* W₂MoO₉ (No. 65), -1% [010] uniaxial strain: HSE06@PBE computed smallest direct gap 2.614 eV
* Ca₂In₂O₅ (No. 46): PW91 computed smallest direct gap 1.006 eV
* MgCd₃Zn₃O₇ (No. 8), +1.6% [001] uniaxial strain: mBJ computed smallest direct gap 2.005 eV
* ZnC₂Se₂ (No. 7), ε_biax = -2.4% in the (010) plane: HSE06+D3(BJ) (remark: doubtful: the gap is so narrow that the bands may be crossed or inverted) computed smallest direct gap 0.065 eV
* gallium arsenide: GW (G₀W₀@LDA) computed smallest direct gap 0.978 eV; vs measured: band gap 1.43 eV (zincblende)
* MgSc₂ZrO₆ (No. 14): HSE computed smallest direct gap 5.796 eV
* MgZn₃O₄ (No. 25), +1.6% axial strain along [100] at fixed cross-section: HSE computed smallest direct gap 2.814 eV; vs measured: Mg0.25Zn0.75O (alloy, wurtzite, P63mc): band gap 3.8 eV (film, 300 K, optical absorption)
* Zn₄S₃Se (No. 156): GGA-PBE computed smallest direct gap 1.669 eV